With PET-OMAD-S+D3(BJ) (machine-learned potential), we obtain for Li<sub>2</sub>AsBiO<sub>6</sub> (R3, #146) a lowest Γ-point phonon frequency excluding acoustic modes (imaginary reported as negative) of 118.8 cm-1.
With PBE, we obtain for Ba2ZnS3 (Pnma) (-0.5% biaxial strain in the (001) plane) a V/N of 27.3 Å3/atom. Experimentally, unstrained Ba2ZnS3 (Pnma) has a volume of 26.74 Å³/atom (diffraction).
With PBE, we obtain for Hg<sub>2</sub>AgAu (Fm-3m, #225) (using the AuAgGa<sub>2</sub> cell parameters) a lowest Γ-point phonon frequency excluding acoustic modes (imaginary reported as negative) of 98.36 cm-1.
Calculations on SnAlAg<sub>2</sub> (P-6m2, #187) with SCAN yield a Fermi velocity averaged over the Fermi surface of 11.60 10⁵ m/s.
With GW (G₀W₀@PBE), we obtain for ZnMgO<sub>2</sub> (P3m1, #156) (under uniaxial strain of +1.2% in the [0001] direction) a calculated minimum direct band gap of 3.375 eV. As measured, ZnMgO2 (alloy, P63mc) has a band gap of 4.5 eV (film).
Calculations on FeMn<sub>2</sub>Te<sub>3</sub> (R-3c, #167) ((0001) plane strained biaxially by -1.5%) with PET-OMat-S (machine-learned potential) yield an energy relative to the unstrained structure of 2.013 meV atom⁻¹ and an average in-plane stress (σ<sub>xx</sub> + σ<sub>yy</sub>)/2 (tensile > 0) of -1.168 GPa.
Calculations on Al<sub>2</sub>GaN<sub>3</sub> (P3m1, #156) with HSE06@PBE yield a calculated bandgap energy of 4.33 eV. Measurements on Al2GaN3 (alloy, P63mc) find a band gap of 4.87 eV (film, optical transmittance and reflectance).
Calculations on Ag<sub>7</sub>LiO<sub>4</sub> (C2/m, #12) with PBE+D3(BJ) (remark: doubtful: it includes the strain energy of another functional's geometry) yield a ΔH<sub>f</sub> of -0.23 eV/atom.
Calculations on Pt4SiGe (P-6m2) with PBE (remark: doubtful: it includes the strain energy of another functional's geometry) yield a ΔH<sub>f</sub> of -0.27 eV/atom.
With PBE, we obtain for SnAl (P-6m2, #187) (-4.5% [0001] uniaxial strain, lateral dimensions fixed) an average DOS within approximately ±0.2 eV of the Fermi level of 0.369 states/eV per atom and an applied uniaxial stress (σ > 0 for tension) of -5.933 GPa.
Calculations on ordered NaAgSe<sub>0.25</sub>S<sub>0.25</sub>Te<sub>0.5</sub> (I4mm) with PET-OMat-S+D3(BJ) (machine-learned potential) yield a V/N of 22.2 Å3/atom.
Calculations on Ni<sub>3</sub>Co<sub>3</sub>Ru<sub>2</sub> (P-4m2, #115) with PET-OMat-S (machine-learned potential) yield a Voigt–Reuss–Hill shear modulus of 93.35 GPa, an E<sub>Hill</sub> of 237.2 GPa, a single-crystal elastic constant C11 of 240.0 GPa, a single-crystal elastic constant C12 of 129.1 GPa, a single-crystal elastic constant C13 of 139.8 GPa and a single-crystal elastic constant C33 of 252.9 GPa.